According to r2SCAN meta-GGA, LaCo2SiN (Cmcm) has a vL (polycrystal) of 6.090 km s⁻¹, a speed of sound (shear waves, polycrystal) of 3.390 km s⁻¹ and a θD^el of 466.2 K.

At the AM05 level, a substitutional Ni atom in Rh (1 in 27) shows a mean density of states in a window of roughly ±0.4 eV centred on EF of 1.466 states/eV per atom.

According to MS0, intermetallic NdPdPb2 (Cmcm) has a mean density of states in a window of roughly ±0.4 eV centred on EF of 0.765 states/eV per atom, a near-EF spin polarization of 46.14 % and a largest local spin magnetic moment μ_spin of 2.884 μB.

At the HSEsol level, the (100) surface plane of rubidium strontium antimonide RbSrSb (P4/nmm) (5.6 Å film) shows an E_vac − E_CBM of 1.54 eV.

At the r2SCAN+D4 level, intermetallic MgLa3Al2 (P-3m1) shows a mean density of states in a window of roughly ±0.4 eV centred on EF of 0.679 states/eV per atom.

According to SOGGA, a neutral Cu interstitial in ZnIrF6 (R-3) (32-atom cell) has a total spin moment per cell of 3 μB and a largest local spin magnetic moment μ_spin of 0.491 μB.

At the r2SCAN+D3(BJ) level, AgGaP2SeS5 (P1) shows a volume of 20.8 Å³/atom.

At the r2SCAN meta-GGA level, Ba2N2At (P-1) shows a mean density of states in a window of roughly ±0.4 eV centred on EF of 0.392 states/eV per atom.

At the optB88-vdW level, the (010) surface plane of calcium silver copper nitride Ca4AgCuN2 (Amm2) (7.0 Å film) (remark: doubtful: it includes the strain energy of another functional's geometry) shows a specific surface energy of 1.19 J/m².

At the r2SCAN meta-GGA level, the copper zinc aluminum telluride Cu2ZnAlTe4 (I-42m) shows an a-axis lattice constant of 5.951 Å and a c-axis lattice parameter of 12.22 Å.

At the HSE12 level, an intermetallic Pt2Ga2Al(0001) slab (P-3m1) (10.3 Å film) shows a mean density of states in a window of roughly ±0.2 eV centred on EF of 0.138 states/eV per atom.

In experiments on TiAu (Pmma), the ordered moment is 0.15 μB (for Ti, at 2 K, by neutron diffraction, on a polycrystal). According to DFT (PBEsol), B19 TiAu martensite has a mean density of states in a window of roughly ±0.4 eV centred on EF of 1.077 states/eV per atom, a near-EF spin polarization of 7.87 % and a largest local spin magnetic moment μ_spin of 0.458 μB.

According to SevenNet-l3i5 (machine-learned potential), intermetallic Ag7In3 (C2/m) has a ΔHf of -0.04 eV per atom.

In experiments on ZrO2 (phase not stated), the band gap is 5.6 eV. At the DFT-LDA level, ferroelectric orthorhombic ZrO2 shows a calculated maximum bandgap in the neighbourhood of the Fermi energy of 3.751 eV and a calculated HOMO-LUMO energy gap ΔEHL of 3.751 eV.

At the r2SCAN meta-GGA level, intermetallic InSn (Pmmn) shows a ΔHf of 0.12 eV per atom.

According to r2SCAN meta-GGA, Ti8Si2C3N3 (P-3m1) has an a-axis lattice constant of 3.028 Å and a c-axis lattice parameter of 22.57 Å.